Simulation summary

r²SCAN+D3(BJ) run on ZrTiSe2H2Br2 (R3m), 2 + 2 superlattice finished: hole mass (harmonic mean over directions) = 1.448 m_e
hybrid DFT (HSE06) run on N2 Sc1 Y1 (P4/mmm, #123), m/n superlattice, m = 1, n = 1 finished: hole mass (harmonic mean over directions) = 0.354 m_e
DFT (PBEsol) run on CaC2-type BaO2 (remark: doubtful: two programs disagree under PBEsol) finished: hole mass (harmonic mean over directions) = 2.926 m_e
mTASK run on wurtzite ZnS finished: hole mass (harmonic mean over directions) = 0.501 m_e; vs measured: hole mass = 1.4 m_e (along c, top)
DFT (PBEsol) run on Cd1 N3 Ta1 Zn1 (Cm, #8), m/n superlattice, m = 2, n = 2 finished: hole mass (harmonic mean over directions) = 1.296 m_e
HISS run on delafossite AgScO2 (R-3m) (remark: doubtful) finished: hole mass (harmonic mean over directions) = 0.728 m_e
hybrid DFT (HSE06) run on Ag1 Ga1 S2 (P3m1, #156) finished: hole mass (harmonic mean over directions) = 0.528 m_e
DFT (PBEsol) run on Ba2 Mg1 S2 Se2 Sr1 (Pm, #6), m/n superlattice, m = 1, n = 1 finished: hole mass (harmonic mean over directions) = 0.446 m_e
hybrid DFT (HSE06) run on Ag2 In1 S4 Sc1 (I-4, #82), m/n superlattice, m = 1, n = 1 finished: hole mass (harmonic mean over directions) = 2.100 m_e
r²SCAN+D4 run on In1 Se1 (Pnnm, #58) finished: hole mass (harmonic mean over directions) = 0.386 m_e, median energy of the optical transitions = 3.757 eV; vs measured: In1 Se1 (3-layer polytype, R3m): hole mass = 0.73 m_e (in the basal plane, photoluminescence of acceptor levels)
DFT (r2SCAN) run on Ba2Sr2SbBiO (I4mm), 1 + 1 superlattice finished: hole mass (harmonic mean over directions) = 0.319 m_e
TASK run on Ge2 Hf1 O8 Ti1 (I-4, #82), m/n superlattice, m = 1, n = 1 (remark: doubtful) finished: hole mass (harmonic mean over directions) = 1.676 m_e
DFT (PBEsol) run on As2 C1 Cs2 (C2/m, #12) (remark: doubtful) finished: hole mass (harmonic mean over directions) = 0.949 m_e
DFT (r2SCAN) run on Mn1 O2 S1 Se1 Sr2 Zn1 (P3m1, #156), m/n superlattice, m = 1, n = 1 finished: hole mass (harmonic mean over directions) = 0.840 m_e, largest spin moment on one atom = 4.365 μB, median energy of the optical transitions = 6.845 eV
DFT (PBEsol) run on Be1 Ga2 Te4 (I-4, #82) finished: hole mass (harmonic mean over directions) = 0.218 m_e
HISS run on Cd1 Hg1 Se2 Te4 Zn4 (C222, #21), m/n superlattice, m = 1, n = 1 finished: hole mass (harmonic mean over directions) = 0.334 m_e
DFT (PBEsol) run on Cs1 P1 Zn1 (P63/mmc, #194) finished: hole mass (harmonic mean over directions) = 0.187 m_e, shear modulus (Hill average) = 26.11 GPa, Young's modulus (Hill average) = 63.87 GPa, elastic constant C11 = 99.31 GPa, elastic constant C12 = 28.84 GPa, elastic constant C13 = 9.77 GPa
HLE17 run on Hf1 O4 Zr1 (P21, #4), m/n superlattice, m = 4, n = 4 (remark: doubtful) finished: hole mass (harmonic mean over directions) = 2.855 m_e
EV93 run on Ni1 O4 Pt1 (P-3m1, #164), m/n superlattice, m = 1, n = 1 finished: hole mass (harmonic mean over directions) = 2.453 m_e
DFT (PBEsol) run on Ag1 K1 P1 Rb1 (Ama2, #40) (remark: doubtful: two programs disagree under PBEsol) finished: hole mass (harmonic mean over directions) = 2.078 m_e
DFT (PBEsol) run on Mg1 Pb2 S4 Sn1 (C2/m, #12) (remark: doubtful: the gap is so narrow that the bands may be inverted) finished: hole mass (harmonic mean over directions) = 0.257 m_e
DFT (r2SCAN) run on Li2 Rb1 Se1 Te1 Tl1 (Pm, #6), m/n superlattice, m = 4, n = 4 finished: hole mass (harmonic mean over directions) = 0.632 m_e
DFT (PBEsol) run on zircon-type GdAsO4 (remark: doubtful) finished: hole mass (harmonic mean over directions) = 2.504 m_e
DFT (r2SCAN) run on chalcopyrite CuAlSe2 (I-42d, #122) finished: hole mass (harmonic mean over directions) = 0.489 m_e
r²SCAN+rVV10 run on As2 La1 O2 Y1 Zn2 (P4mm, #99), m/n superlattice, m = 1, n = 1 finished: hole mass (harmonic mean over directions) = 0.349 m_e, median energy of the optical transitions = 4.426 eV
hybrid DFT (HSE06) run on Al1 K1 Sb1 (C2/m, #12) finished: hole mass (harmonic mean over directions) = 0.449 m_e
PBEsol+D3 run on At4 Ba1 Sr1 (P-3m1, #164), m/n superlattice, m = 1, n = 1 finished: hole mass (harmonic mean over directions) = 0.592 m_e
hybrid DFT (HSE06) run on As1 Ca1 P1 Rb2 Sr1 (Pmm2, #25), m/n superlattice, m = 1, n = 1 finished: hole mass (harmonic mean over directions) = 1.006 m_e
PBEsol+D3(BJ) run on CdGeN2 (I-42d) (remark: doubtful) finished: hole mass (harmonic mean over directions) = 1.105 m_e
DFT (PBEsol) run on Ba1 N4 Sn2 Sr1 (I-4, #82), m/n superlattice, m = 1, n = 1 finished: hole mass (harmonic mean over directions) = 0.956 m_e
DFT (r2SCAN) run on Br1 Ce1 Cs2 I5 (Cm, #8) (remark: doubtful) finished: hole mass (harmonic mean over directions) = 1.171 m_e
BLYP run on As1 H1 Sr1 (R3m, #160) finished: hole mass (harmonic mean over directions) = 0.272 m_e